Simulation summary

Formula  Space group  Case  experiment  Functional  Result
Ge3Si8C  Cm  -3% uniaxial strain along [100]  -  r2SCAN meta-GGA  lattice parameter a 8.619 Å; length of lattice vector b 3.780 Å; length of lattice vector c 15.02 Å; theoretical density 3.218 g/cm3; average nearest-neighbor distance 2.215 Å; shortest C nearest-neighbour distance 1.939 Å
monoclinic Zn₂As₂O₇  C2/m  +1.5% biaxial strain in the (100) plane  -  DFT (PBE)  lattice parameter a 6.663 Å; length of lattice vector b 8.741 Å; length of lattice vector c 4.948 Å; theoretical density 4.679 g/cm3; average nearest-neighbor distance 1.783 Å; shortest O nearest-neighbour distance 1.715 Å
hexagonal Mg₄PCl₅  P6̄2m  -  -  DFT (PBE)  lattice parameter a 7.498 Å; length of lattice vector c 5.153 Å; theoretical density 2.022 g/cm3; average nearest-neighbor distance 2.507 Å
2H-AlN  -  +1.2% biaxial strain in the (0001) plane  unstrained AlN (P63mc): density 3.255 g/cm³; unstrained AlN (cph, P63mc): a = 3.11, c = 4.965 Å  DFT (PBEsol)  lattice parameter a 3.151 Å; length of lattice vector c 4.946 Å; theoretical density 3.200 g/cm3; average nearest-neighbor distance 1.905 Å; shortest Al nearest-neighbour distance 1.905 Å; distance from aluminum to the furthest atom in its first coordination sphere 1.907 Å
monoclinic InGaO₃  Cm  -1.5% biaxial strain in the (100) plane  -  DFT (PBE)  lattice parameter a 12.82 Å; length of lattice vector b 3.177 Å; length of lattice vector c 6.349 Å; theoretical density 6.186 g/cm3; average nearest-neighbor distance 1.971 Å; shortest Ga nearest-neighbour distance 1.897 Å
orthorhombic NaHgHBr₂  Pmmm  at 5 GPa  -  DFT (PBE)  lattice parameter a 3.582 Å; length of lattice vector b 3.694 Å; length of lattice vector c 7.892 Å; theoretical density 6.112 g/cm3; average nearest-neighbor distance 2.504 Å; average Hg-site bond length (2 nearest neighbors) 1.791 Å
orthorhombic Nb₂P₅  Pnma  +1% biaxial strain in the (001) plane  Nb2P5 (orthorhombic high-pressure phase, quenched, Pnma): a = 16.727, b = 3.345, c = 7.909 Å (single crystal, 150 K, Pnma setting, single-crystal X-ray diffraction, on the paper's own axes)  DFT (PBE)  lattice parameter a 16.99 Å; length of lattice vector b 3.391 Å; length of lattice vector c 7.897 Å; theoretical density 4.974 g/cm3; average nearest-neighbor distance 2.419 Å; shortest Nb nearest-neighbour distance 2.526 Å
orthorhombic K₂BiSbF₁₂  Cmmm  -  -  DFT (PBEsol)  lattice parameter a 7.487 Å; length of lattice vector c 9.877 Å; theoretical density 3.749 g/cm3; average nearest-neighbor distance 2.042 Å